DFT results

[PET-OMAD-S (machine-learned potential)] MgZnAl4O8 in F-43m: shear sound speed (polycrystalline) = 5.044 km s⁻¹, elastic Debye temperature θD = 788.9 K
[PBEsol] Ga2ScInN4 in R-3m (remark: without LO-TO splitting): maximum zone-center phonon frequency (no LO-TO splitting) = 629 cm^-1
[AM05] Rh2AlCu3O6 in C2/m, No. 12: computed Eg = 0.93 eV
[PBEsol] MgHgS2 in P-4m2 (remark: doubtful): static dielectric constant κ = 12.1
[PW91] titanium monosulfide in P-6m2, No. 187: mean atomic volume = 15.1 Å^3/atom; vs measured: TiS (R-3m): volume = 14.86 Å³/atom (diffraction)
[MACE-MPA-0 (machine-learned potential)] wurtzite ZnO in P63mc: mean atomic volume = 12.4 Å^3/atom; vs measured: volume = 11.80 Å³/atom (diffraction)
[PET-OMat-S (machine-learned potential)] CsCl-type AgLi in Pm-3m, No. 221, -1% biaxial strain in the (110) plane: total energy per atom referenced to zero strain = 0.779 meV atom⁻¹, mean biaxial stress (tension positive) = -0.788 GPa
[rev-vdW-DF2] VTaN in P3m1, No. 156, on the lattice of TaVC: density of states within about 0.2 eV of the Fermi energy = 0.490 states/eV per atom, mean magnitude of the group velocity on the Fermi surface = 4.583 10⁵ m/s